First-principles data

Formula & Space group & System & Functional & Remark & Calculated electronic band gap [eV] & lab value \\
\hline
ordered Sc$_2$Se$_{1.5}$Te$_{1.5}$ & C2 & - & MS2 & - & 1.13 & - \\
Li$_2$GeTeO$_6$ & R3 & -0.5% isotropic strain within the (11-20) plane & GGA-PBE & - & 1.83 & unstrained Li2GeTeO6 (R3): band gap 4.65 eV (powder, diffuse reflectance) \\
defect antifluorite Li$_6$CoO$_4$ & - & - & GGA-PBE & doubtful & 0.75 & - \\
HgCl & I4/mmm & -1% isotropic strain within the (100) plane & HSE06@PBE & - & 3.28 & unstrained HgCl (I4/mmm): band gap 3.5 eV \\
ordered Ba$_{0.5}$Sr$_{0.5}$TiO$_3$ & Fm-3m & - & B3LYP & - & 3.63 & Ba0.5Sr0.5TiO3 (alloy, Pm-3m): optical gap 3.2 eV (film, spin-coated at 8000 rpm on Si, annealed at 850 C, Tauc plot from reflectance) \\
NbAl5 & P-3m1 & - & GGA-PBEsol & - & 0.00 & - \\
Ca$_2$OsH$_6$ & Fm-3m & +2% isotropic strain within the (110) plane & r²SCAN & - & 2.98 & - \\
Si$_2$CGe & Pm & - & GFN1-xTB (tight binding) & - & 0.00 & - \\